Calculated properties

According to SevenNet-l3i5 (machine-learned potential), PtLaGe2 [Cmcm, no. 63] has a formation energy of -0.96 eV/atom.
At the GGA-PBEsol level, WVO4 [P2_1/m, no. 11] (4 + 4 superlattice) shows a formation energy of -2.12 eV/atom.
According to r²SCAN, Zr2Hf2C3S [Cmm2, no. 35] (2 + 2 superlattice) has a formation energy of -1.23 eV/atom.
As measured, RuTi (Pm-3m) has a formation enthalpy of -154 kJ/mol (by calorimetry). At the PET-MAD-S 1.6 (machine-learned potential) level, RuTi [P4/nmm, no. 129] shows a formation energy of -0.37 eV/atom.